1. ordered Ga0.25Al0.75N (space group No. 38), (001) biaxial strain, ε = -1.5%: HSEsol computed VBM–CBM gap 4.2 eV; vs experimental value: Ga0.25Al0.75N (alloy, wurtzite, P63mc): band gap 5.25 eV (film, 300 K, deep-UV photoluminescence)
2. CrMo2Ir6Zn3 (space group No. 65): DFT (PBEsol) bulk modulus 267 GPa
3. stannite-type copper manganese tin sulfide: HSE06 hybrid DFT magnetic moment 0.6 Bohr magnetons per atom; vs experimental value: saturation moment per atom 0.5875 μB (in a saturating field, 1.4 K, vibrating-sample magnetometry)
4. ReSeTe (space group No. 156), same cell size and shape as CrSeTe: HSE03 largest atomic spin magnetic moment 1.868 μ_B
5. Li2SiF6 (lithium hexafluorosilicate) (space group No. 162): vdW-DF2 lowest optical-branch frequency at the BZ center (negative for an imaginary mode) 164.6 cm-1
6. MgTiAuCu (space group No. 216): PET-MAD-S 1.6 (machine-learned potential) bulk modulus 101 GPa
7. CsKAuP (space group No. 40): DFT (PBEsol) G_Hill 6.56 GPa, Hill Young's modulus EH 17.82 GPa, ν (Hill average) 0.359, isotropic aggregate VP 2.350 km s⁻¹, transverse wave speed cT in a polycrystalline solid 1.102 km s⁻¹
8. Ca2Ir2ZnSi (space group No. 99): PET-MAD-S 1.6 (machine-learned potential) (remark: without LO-TO splitting) top zone-centre optical mode 355 cm-1
9. LuAlSi2O7 (space group No. 5): TASK effective mass of electrons 0.53 m_e
10. Cs2LiTlCl6 (space group No. 225): HSE06+BSE Eb^exc of the direct-exciton ground state 0.970 eV
11. PoGa2S4 (space group I4/m), +3.6% biaxial strain in the (001) plane: RS-DDH computed VBM–CBM gap 2.8 eV
12. NbAgCo3Ni (space group No. 160), +1.5% equibiaxial strain in (0001), other strain components zero: r2SCAN meta-GGA (remark: without LO-TO splitting) top zone-centre optical mode 350 cm-1
13. Cu3Zn (space group No. 139): DFT (PBEsol) ρλ perpendicular to the c-axis 6.645 10⁻¹⁶ Ω m², bulk resistivity × MFP, c direction 6.406 10⁻¹⁶ Ω m²
14. CaMgYZn (space group No. 99): DFT (PBEsol) V/N 26 A^3/atom
15. zinc-blende GaN (space group F-43m), +2.4% biaxial strain in the (110) plane, other dimensions held: HSE06 hybrid DFT computed direct band gap 2.587 eV; vs experimental value: unstrained GaN (β, F-43m): band gap 3.23 eV (300 K, direct)
16. TiAg2In (space group No. 225): DFT (PBEsol) ΔEf -0.1 eV/atom
17. Tl2ZrCl4Br2 (space group C2/m): WC effective mass of electrons 1.75 m_e
18. NiAu4Ag (space group No. 123), applied [100]–[001] shear of +4.5%: PBEsol+DMFT computed VBM–CBM gap 0.0 eV
19. Cs4AuBr2Cl (space group No. 10): DD-r2SCANH computed VBM–CBM gap 5.4 eV
20. Ag5Sn (space group No. 155): DFT-LDA ΔEf 0.0 eV/atom
21. Na3PTe4 (space group No. 217): SevenNet-l3i5 (machine-learned potential) V/N 31 A^3/atom
22. NaBa2TaO5 (space group Immm): HSE06 hybrid DFT computed direct band gap 4.398 eV
23. MgHf3N (space group No. 221): DFT (PBEsol) (remark: without LO-TO splitting) top zone-centre optical mode 550 cm-1
24. Sr3PbSe4 (space group No. 47): DFT (PBEsol) V/N 29 A^3/atom
25. NbRuNiAl (space group No. 119): HSE06 hybrid DFT electronic DOS in a window of about ±0.2 eV centered on the Fermi energy 0.109 states/eV per atom, G_Hill 87.43 GPa, Hill Young's modulus EH 231.8 GPa, C11 279.1 GPa, C12 192.1 GPa, C13 184.3 GPa
26. sphalerite (zinc sulfide), +1% equibiaxial strain in (111), other strain components zero: DFT-LDA computed direct band gap 2.221 eV; vs experimental value: unstrained ZnS (β, zincblende, F-43m): band gap 3.84 eV
27. LaZrAs2 (space group No. 166): MACE-MPA-0 (machine-learned potential) bulk modulus 92 GPa
28. C54 TiGe2 (space group Fddd), -1.5% uniaxial strain along [001]: WC electronic DOS in a window of about ±0.2 eV centered on the Fermi energy 0.353 states/eV per atom
29. ordered Sn0.5Ge0.5Se0.5Te0.5 (space group No. 11), uniaxial ε_[010] = +2%, ε⊥ = 0: DD-PBE0 (remark: doubtful: the step to a band edge, which was taken from another method's bands, may not hold here) computed direct band gap 0.718 eV
30. Co2MnNiB2 (space group No. 42), applied [001]–[100] shear of +2.25%: r2SCAN+rVV10 magnetic moment 1.1 Bohr magnetons per atom
31. LaAgMgAl4 (space group No. 123): r2SCAN meta-GGA ΔEf -0.2 eV/atom
32. AuMnS2 (space group No. 166): r2SCAN meta-GGA (remark: doubtful: it relaxed to a cell whose proportions differ from the given one's by over 8%) bulk modulus 72 GPa